Computed values

orthorhombic barium nickel oxide BaNiO₂ [No. 63] / r2SCAN+rVV10 / volume per atom 15.4 A^3/atom; vs experiment: volume = 15.58 Å³/atom (diffraction)